First-principles data

crystal & space group & method & bulk modulus [GPa] & experiment \\
\hline
Mn3Si & Pm-3n & MACE-MPA-0 (machine-learned potential) & 158 & - \\
ordered RuAs$_{1.5}$P$_{0.5}$ & Pm, no. 6 & PET-OMAD-S (machine-learned potential) & 159 & - \\
Sc$_4$Se & Cmce, no. 64 & SevenNet-0 (machine-learned potential) & 64 & - \\
ScIr$_2$Al & Fm-3m, no. 225 & r2SCAN & 213 & - \\
ruthenium diselenide (RuSe$_2$) & P6$_3$/mmc, no. 194 & rev-vdW-DF2 & 50 & - \\
Ga$_3$BP$_4$ & Amm2, no. 38 & MACE-MPA-0 (machine-learned potential) & 85 & - \\
Y2Sb & P4/nmm & PET-MAD-S 1.6 (machine-learned potential) & 59 & - \\
Ga$_8$N$_4$As$_3$Sb & P3m1, no. 156 & PET-OMAD-S (machine-learned potential) & 85 & - \\
BaTlO$_6$I & P312, no. 149 & MACE-MPA-0 (machine-learned potential) & 66 & - \\
NaZnCoH$_6$ & P312, no. 149 & SevenNet-0+D3(BJ) (machine-learned potential) & 43 & - \\
Cd$_2$Sn$_2$STe$_3$ & P4/mmm, no. 123 & PBEsol & 55 & - \\
Cr$_2$AuSe$_4$ & Fd-3m, no. 227 & r2SCAN & 80 & - \\
SrAg3Ga2 & P6/mmm & r2SCAN & 67 & - \\
Sc$_3$Ir$_2$Ag$_3$ & P-62m, no. 189 & r2SCAN & 114 & - \\
rock-salt rubidium hydride & Fm-3m, no. 225 & PBEsol+D3(BJ) & 14 & bulk modulus 10 GPa (powder, high-pressure X-ray diffraction) \\
Ti$_6$PdPt & Pm-3, no. 200 & MACE-MPA-0 (machine-learned potential) & 168 & - \\